DFT results

crystal, space group, case, method, result, measured
Si, I-43m, at 2 GPa, DFT (PBE), cell parameter a 10.02 angstrom; theoretical density 2.131 g/cm^3; mean nearest-neighbour distance 2.337 angstrom; shortest Si–neighbor distance in the first coordination shell 2.330 angstrom; distance from Si to its farthest first-shell neighbor 2.398 angstrom; volume change -2.352 %, "Si (diamond type, Fd-3m) at ambient pressure: density 2.33 g/cm³"
trigonal Cu2ZnSnO4, #164, -, DFT (PBEsol), cell parameter a 3.247 angstrom; lattice constant c 11.44 angstrom; theoretical density 5.963 g/cm^3; mean nearest-neighbour distance 1.886 angstrom, -
sinoite (disilicon dinitride oxide), -, -1% [001] uniaxial strain, DFT (PBE), cell parameter a 8.979 angstrom; b lattice parameter 5.553 angstrom; lattice constant c 4.847 angstrom; theoretical density 2.754 g/cm^3; mean nearest-neighbour distance 1.675 angstrom; shortest O–neighbor distance in the first coordination shell 1.640 angstrom, "Si2N2O (Cmc21): a = 8.843, b = 5.473, c = 4.835 Å (on the paper's own axes); unstrained Si2N2O (orthorhombic, Cmc21): density 2.81 g/cm³ (theoretical (full) density)"
trigonal Ga2AlSb3, #156, "ordered, space group P3m1, 17% unlike pairs", DFT (PBE), cell parameter a 4.383 angstrom; lattice constant c 21.68 angstrom; theoretical density 4.896 g/cm^3; mean nearest-neighbour distance 2.689 angstrom, -
LiO4Br, -, sheet, DFT (PBEsol), cell parameter a 4.408 angstrom; mean nearest-neighbour distance 1.703 angstrom; z_max − z_min of the atomic positions 1.903 angstrom, -
L21 VMn2Si, -, -, DFT (PBEsol), cell parameter a 5.601 angstrom; theoretical density 7.140 g/cm^3; mean nearest-neighbour distance 2.425 angstrom, -
rhombohedral HfZrMo4N6, #146, (0001) plane strained biaxially by -0.8%, DFT (PBE), cell parameter a 5.036 angstrom; lattice constant c 17.40 angstrom; theoretical density 9.614 g/cm^3; mean nearest-neighbour distance 2.202 angstrom; shortest Mo–neighbor distance in the first coordination shell 2.188 angstrom; distance from Mo to its farthest first-shell neighbor 2.233 angstrom, -
orthorhombic ordered Ta0.75Nb0.25Ru, #47, pressurized to 1.5 GPa, r2SCAN meta-GGA, cell parameter a 3.048 angstrom; b lattice parameter 6.096 angstrom; lattice constant c 6.791 angstrom; theoretical density 13.68 g/cm^3; mean nearest-neighbour distance 2.708 angstrom; shortest Nb–neighbor distance in the first coordination shell 2.821 angstrom, -
VMo3Ge4Si4, Imm2, +1.2% biaxial strain in the (001) plane, DFT (PBE), cell parameter a 4.666 angstrom; b lattice parameter 9.334 angstrom; lattice constant c 8.045 angstrom; theoretical density 7.029 g/cm^3; mean nearest-neighbour distance 2.628 angstrom; shortest Si–neighbor distance in the first coordination shell 2.598 angstrom, -
tetragonal Ba2BiNbO6, #123, pressurized to 16 GPa, DFT (PBE), cell parameter a 4.176 angstrom; lattice constant c 8.310 angstrom; theoretical density 7.706 g/cm^3; mean nearest-neighbour distance 2.198 angstrom; shortest Nb–neighbor distance in the first coordination shell 1.899 angstrom; distance from Nb to its farthest first-shell neighbor 2.088 angstrom, -
hexagonal ordered Mo0.5W0.5S2, #187, (0001) plane strained biaxially by -1%, PBE+D3(BJ), cell parameter a 3.120 angstrom; lattice constant c 12.16 angstrom; theoretical density 6.610 g/cm^3; mean nearest-neighbour distance 2.397 angstrom; shortest W–neighbor distance in the first coordination shell 2.401 angstrom; distance from W to its farthest first-shell neighbor 2.401 angstrom, -
trigonal CdSnAs2 (cadmium tin arsenide), #156, pressurized to 3 GPa, DFT (PBE), cell parameter a 4.307 angstrom; lattice constant c 7.003 angstrom; theoretical density 5.622 g/cm^3; mean nearest-neighbour distance 2.602 angstrom; mean distance d_avg of the 4 nearest atoms from the As site 2.642 angstrom, "CdSnAs2 (I-42d) at ambient pressure: density 5.66 g/cm³ (298 K, pycnometry)"
CuPt-ordered InP0.5As0.5, #160, -, r2SCAN meta-GGA, cell parameter a 4.246 angstrom; lattice constant c 20.82 angstrom; theoretical density 5.143 g/cm^3; mean nearest-neighbour distance 2.580 angstrom, -
tetragonal Ba2HfNbO6, #123, -, DFT (PBEsol), cell parameter a 4.117 angstrom; lattice constant c 8.246 angstrom; theoretical density 7.629 g/cm^3; mean nearest-neighbour distance 2.219 angstrom; shortest Nb–neighbor distance in the first coordination shell 2.033 angstrom; distance from Nb to its farthest first-shell neighbor 2.058 angstrom, -
trigonal NiCuIn3, #156, -1.5% [1-100] uniaxial strain, DFT (PBEsol), cell parameter a 4.395 angstrom; lattice constant c 5.284 angstrom; theoretical density 8.674 g/cm^3; mean nearest-neighbour distance 2.624 angstrom; shortest Cu–neighbor distance in the first coordination shell 2.636 angstrom; distance from Cu to its farthest first-shell neighbor 2.981 angstrom, -
monoclinic SnCdSSe, #6, (001) plane strained biaxially by +1.5%, rev-vdW-DF2, cell parameter a 4.200 angstrom; b lattice parameter 4.175 angstrom; lattice constant c 11.29 angstrom; theoretical density 5.739 g/cm^3; mean nearest-neighbour distance 2.705 angstrom; shortest S–neighbor distance in the first coordination shell 2.662 angstrom, -
tetragonal RuIr, #123, (001) plane strained biaxially by +0.75%, DFT (PBEsol), cell parameter a 2.704 angstrom; lattice constant c 3.780 angstrom; theoretical density 17.62 g/cm^3; mean nearest-neighbour distance 2.689 angstrom; shortest Ru–neighbor distance in the first coordination shell 2.689 angstrom; distance from Ru to its farthest first-shell neighbor 2.704 angstrom, -
trigonal WMo2N3, #164, -2% [1-100] uniaxial strain, DFT (PBEsol), cell parameter a 2.792 angstrom; lattice constant c 17.12 angstrom; theoretical density 11.85 g/cm^3; mean nearest-neighbour distance 2.153 angstrom; shortest N–neighbor distance in the first coordination shell 2.145 angstrom; distance from N to its farthest first-shell neighbor 2.174 angstrom, -
hexagonal ErPt5, #191, -, DFT (PBEsol), cell parameter a 5.287 angstrom; lattice constant c 4.391 angstrom; theoretical density 17.85 g/cm^3; mean nearest-neighbour distance 2.722 angstrom; shortest Er–neighbor distance in the first coordination shell 3.052 angstrom; distance from Er to its farthest first-shell neighbor 3.436 angstrom, -
Ag3Cu9Sn4, Pm, +4.5% uniaxial strain along [001], DFT (PBE), cell parameter a 5.707 angstrom; b lattice parameter 4.367 angstrom; lattice constant c 10.35 angstrom; theoretical density 8.826 g/cm^3; mean nearest-neighbour distance 2.673 angstrom; shortest Sn–neighbor distance in the first coordination shell 2.693 angstrom, -
tetragonal Ba3ZrSn2O9, #123, pressurized to 4 GPa, DFT (PBEsol), cell parameter a 4.128 angstrom; lattice constant c 12.31 angstrom; theoretical density 7.000 g/cm^3; mean nearest-neighbour distance 2.223 angstrom; shortest O–neighbor distance in the first coordination shell 2.038 angstrom; distance from O to its farthest first-shell neighbor 2.076 angstrom, -
trigonal ZrSnS3Se, #156, (0001) plane strained biaxially by -0.75%, r2SCAN+D3(BJ), cell parameter a 3.667 angstrom; lattice constant c 12.07 angstrom; theoretical density 4.547 g/cm^3; mean nearest-neighbour distance 2.581 angstrom; shortest Sn–neighbor distance in the first coordination shell 2.570 angstrom; distance from Sn to its farthest first-shell neighbor 2.572 angstrom, -
tetragonal V5GaC2, #140, -, DFT (PBE), cell parameter a 5.787 angstrom; lattice constant c 10.64 angstrom, -
monoclinic ordered Ge0.5Si0.5O2, #7, +1% [010] uniaxial strain, DFT (PBEsol), cell parameter a 5.030 angstrom; b lattice parameter 7.130 angstrom; lattice constant c 5.145 angstrom; theoretical density 2.964 g/cm^3; mean nearest-neighbour distance 1.666 angstrom; shortest O–neighbor distance in the first coordination shell 1.619 angstrom, -